Simulation summary

orthorhombic W2MoSi6 (Fmmm), (010) surface plane, 11.8 Å thin film; r2SCAN; work function φ 4.6 eV
Ag2TaSbO6 (R-3); MACE-MPA-0 (machine-learned potential) (remark: doubtful: the cell and its end members may not have kept one structure); ΔH_mix relative to AgTaO3 (R-3c) and AgSbO3 (R-3c) -6.339 meV per atom
c-boron nitride; revTPSS; calculated band gap 4.3 eV [measured: band gap = 6.22 eV (zincblende)]
rhombohedral InGaAsSb (R3m), As_Sb^{×} center, supercell size: 28 atoms; LDA; density of states N(E) averaged over approximately EF ± 0.4 eV 0.122 states/eV per atom
trigonal NaSbTe2 (P3m1), (11-20) surface plane, 15.6 Å thin film; HSE06@PBE (remark: doubtful: the cells may differ in a second way, such as a distortion that only some of them made, so their differences needn't come from the stated change); VBM depth below vacuum 5.4 eV
monoclinic ZrMoSeTe3 (Pm); r2SCAN+rVV10 (remark: doubtful: it includes the strain energy of another functional's geometry); formation enthalpy -0.7 eV/atom
cubic LiAg2Ge (Fm-3m), (110) surface plane, 6.8 Å thin film; PBE; average nearest-neighbor distance 2.745 Å; separation of the film's two opposite outermost atomic planes 4.645 Å; shortest interatomic distance 2.695 Å
alpha-ditantalum carbide (P-3m1), (11-20) surface plane, 6.2 Å thin film; PBEsol; work function φ 3.7 eV
tetragonal ThCoSi3 (I4mm), (100) surface plane, 10.3 Å thin film; PBEsol; work function φ 4.0 eV
VCr2SeSTe4, Te_Cr^{×} center (6-fold site) in a sheet, supercell size: 27 atoms; PBEsol (remark: not the ground state; doubtful); density of states N(E) averaged over approximately EF ± 0.4 eV 0.542 states/eV per atom; spin polarisation near the Fermi level 4.90 %; M_tot per cell 4.968 μB; maximum atom-resolved spin moment 1.633 μB
TiNbO4 (Pnc2), (010) surface, 4.7 Å film; r2SCAN (remark: doubtful: it includes the strain energy of another functional's geometry); surface energy σ 1.5 J/m²
TiH2, (110) film, about 8 Å thick; r2SCAN; work function φ 3.1 eV